First-principles data

Formula, Space group, System, Functional, Remark, Result, measured
tetragonal MnFeCo₂, "I-4m2, No. 119", "neutral Mn vacancy (V(Mn)), 32-atom cell, from the pure elements", MS-B86bl, doubtful: it includes the strain energy of another functional's geometry, defect formation energy 1.48 eV, -
rhombohedral RbEuS₂, "R-3m, No. 166", "(11-20) facet, 6.2 Å film", HSE06, doubtful: the result may have an error that comes from the set-up or the analysis, largest spin moment on one atom 6.382 μB, -
orthorhombic ZrTiMo₂Ge₂, "Pmn2₁, No. 31", -, r2SCAN, -, density 7.907 g/cm³; mean distance to the nearest neighbour 2.609 Å; lattice constant a 3.487 Å; lattice constant b 6.927 Å; lattice constant c 8.282 Å; mean distance from Zr to its 15 nearest neighbours 3.100 Å, -
rhombohedral Sn₃P₄, "R-3m, No. 166", "(11-20) facet, 6.1 Å film", PET-MAD-S 1.6 (machine-learned potential), -, surface energy 0.53 J/m2, -
spinel Mg₂VO₄, -, "Li at the vanadium position (Li(V)), 1 in 4", LDA, doubtful: it includes the strain energy of another functional's geometry, substitution energy 2.34 eV, -
tetragonal TiPdNi₂Ge₂, "P4mm, No. 99", "Zn at the Ge position (Zn(Ge)) (next to 4 Ni, 4 Pd and 1 Ti), 1 in 8", PBEsol, -, density of states within about 0.4 eV of the Fermi level 0.889 states/eV per atom; net spin moment of the cell 0.000 μB; largest spin moment on one atom 0.000 μB, -
stannite Cu₂ZnGeS₄, "I-42m, No. 121", "B at the Ge position (B(Ge)), 1 in 4", PBEsol, -, substitution energy 0.31 eV, -
monoclinic FeNb₂S₆, "C2/m, No. 12", "sheet, 2 layers", PBEsol, -, density of states within about 0.2 eV of the Fermi level 0.300 states/eV per atom; spin polarisation near the Fermi level -49.19 %; largest spin moment on one atom 2.387 μB, -
wurtzite-derived Zn₂PN₃, -, "Sb at the P position (Sb(P)), 12.5% Sb", r2SCANh, doubtful: the cell isn't fully relaxed, computed widest gap near the Fermi level 3.383 eV; computed gap between filled and empty levels 3.383 eV, "Zn2PN3 (Cmc21): optical gap 3.7 eV (at an unstated temperature, by diffuse reflectance spectroscopy, on a powder)"
TiRuAgAl, I-4m2, "(100) surface, 3.7 Å film", HSEsol, doubtful, density of states within about 0.2 eV of the Fermi level 0.303 states/eV per atom, -
tetragonal MgPt₃, "I4/mmm, No. 139", "neutral Mg vacancy (V(Mg)), 32-atom cell, Mg-rich", MS0, doubtful: it includes the strain energy of another functional's geometry, defect formation energy 3.51 eV, -
tetragonal BaZnS₂, "P4₂/m, No. 84", -, HSE06, -, computed band gap 3.42 eV, -
hexagonal YPd₆Ga₄, "P-6m2, No. 187", -, r2SCAN+SOC, -, density of states within about 0.4 eV of the Fermi level 0.388 states/eV per atom, -
trigonal NbW₂MoTe₈, "P3m1, No. 156", "neutral Nb on the Te site (Nb(Te)) (site 4 of 8), 36-atom cell", r2SCAN+rVV10, -, density of states within about 0.4 eV of the Fermi level 0.320 states/eV per atom, -
hexagonal Mn₆Co₆WGe₅, "P-62m, No. 189", middle pair, HISS, "doubtful: the cell, or its vacuum, may be too small for this result", net spin moment of the cell 50.91 μB, -
9R-BaRuO3, R-3m, "Bi substituting for Ba (site 2 of 2), 1 in 6", r2SCAN, -, lattice constant a 5.758 Å; lattice constant c 21.58 Å; mean distance from the doped site to its 12 nearest neighbours 2.878 Å; change in volume per atom 0.559 %, -
Ru5Al6, C2/m, "neutral Al vacancy (6-fold site), 33-atom cell, Al-rich", r2SCAN+D3(BJ)-ATM, -, defect formation energy 4.18 eV, -
Hf2ZnIn, P4/mmm, "(110) surface, 4.3 Å film", r2SCAN, -, surface energy 1.60 J/m2, -
tetragonal ScZrSe, "P4/nmm, No. 129", -, PBEsol, -, lowest optical phonon at the zone centre (negative if imaginary) 91.29 cm⁻¹, -
tetragonal Sr₂Au₄Ge₃As, "P-4m2, No. 115", "neutral Au vacancy (V(Au)) (site 1 of 3), 30-atom cell, from the pure elements", TM, doubtful: it includes the strain energy of another functional's geometry, defect formation energy 1.30 eV, -
orthorhombic V₂TiMoS₈, "Pmm2, No. 25", "neutral Mo on the vanadium site (Mo(V)) (site 1 of 2), 24-atom cell", r2SCAN+D3(BJ), -, mean outward shift of the defect site's first shell of neighbours 0.039 Å; largest shift of a host atom 0.053 Å, -
cubic Ti₄Ir₇Ge₆, "Im-3m, No. 229", "neutral Ge on the Ti site (Ge(Ti)), 34-atom cell", r2SCAN, -, mean outward shift of the defect site's first shell of neighbours 0.034 Å; largest shift of a host atom 0.068 Å, -
tetragonal SrPdAgSi₂, "I-4m2, No. 119", -, PBEsol, -, density of states within about 0.4 eV of the Fermi level 0.432 states/eV per atom, -
rhombohedral Co₂AuSi₄, "R-3m, No. 166", "As at the Si position (As(Si)) (10-fold site), 1 in 16", r2SCAN, -, density of states within about 0.4 eV of the Fermi level 0.361 states/eV per atom, -
tetragonal BaSrBiF₂, "I4mm, No. 107", -, SevenNet-0 (machine-learned potential), -, lowest optical phonon at the zone centre (negative if imaginary) 50.18 cm⁻¹, -
Fe4Si5Ge3, C2, -, r2SCAN, -, energy of formation 0.10 eV/atom, -
trigonal ZrSn₃S₇Te, "P3m1, No. 156", "neutral Te on the Sn site (Te(Sn)) (site 3 of 3), 36-atom cell, from the pure elements", LDA, doubtful: it includes the strain energy of another functional's geometry, defect formation energy 1.46 eV, -
VWMoRu, F-43m, "neutral Mo-on-W antisite, 32-atom cell", LDA, -, density of states within about 0.4 eV of the Fermi level 1.055 states/eV per atom, -
tetragonal Ti₂TaSn, "P4₂/mmc, No. 131", "Mn at the Ti position (Mn(Ti)), 1 in 16", r2SCAN+rVV10, -, spin polarisation near the Fermi level -3.63 %; largest spin moment on one atom 3.593 μB, -
tetragonal TmCo₂Ge₂, "I4/mmm, No. 139", -, PBEsol, -, density of states within about 0.2 eV of the Fermi level 1.969 states/eV per atom; spin polarisation near the Fermi level -73.49 %; largest spin moment on one atom 1.378 μB, -
half-Heusler TiPtGe, "F-43m, No. 216", "Gd at the Ti position (Gd(Ti)), 1 in 8", PET-OMat-S (machine-learned potential), -, substitution energy 0.42 eV, -
rhombohedral ScCuOS, "R-3m, No. 166", -, MACE-MPA-0+D3(BJ) (machine-learned potential), -, bulk modulus 127 GPa, -